With r²SCAN+U, we obtain for Ag3FeSc3RhO9 in P3m1 a calculated density of 5.76 g/cm^3 and a ΔE vs. competing phases of 26 meV per atom.

With r²SCAN, we obtain for a B2 AuZn(110) slab a work function Φ of 4.9 eV.

With r²SCAN+rVV10, we obtain for K4PtSe5 in Pmma (no spin) a calculated density of 4.51 g/cm^3 and a cohesive energy of the solid of 3.31 eV per atom.

With HSE06, we obtain for Tl3AsI6 in Fm-3m a calculated band-gap energy of 0.7 eV.

Calculations on Al1 Pd1 Ti1 in P-62m, #189 with r²SCAN yield a magnetization M of 0.1 μB per atom.

Calculations on m-hafnia with PBEsol yield a calculated density of 10.20 g/cm^3. In experiments on it, the density is 10.108 g/cm³ (monoclinic, baddeleyite type, 298 K, X-ray density).

Calculations on H2SiO in P21/m with r²SCAN yield a calculated density of 1.38 g/cm^3, a ΔE vs. competing phases of 74 meV per atom and a cohesive energy of the solid of 4.11 eV per atom.

Calculations on Ce2EuO4 in Fd-3m with r²SCAN yield a ΔEf of -3.4 eV per atom.

Calculations on Cd1 Er2 Ge2 in P4/mbm, #127 with r²SCAN yield a ΔEf of -0.8 eV per atom.

Calculations on Ge1 N2 Sr2 in P4_2/mbc, #135 with r²SCAN yield a V/N of 19 Å³/atom. As measured, it has a volume of 18.74 Å³/atom (diffraction).

With r²SCAN+U, we obtain for La1 Ni1 O4 Ru1 Sr1 in I-4m2, #119 a magnetization M of 0.4 μB per atom.

Calculations on Cd3 Mg2 S5 in R3m, #160 with r²SCAN+rVV10 yield a calculated band-gap energy of 2.0 eV.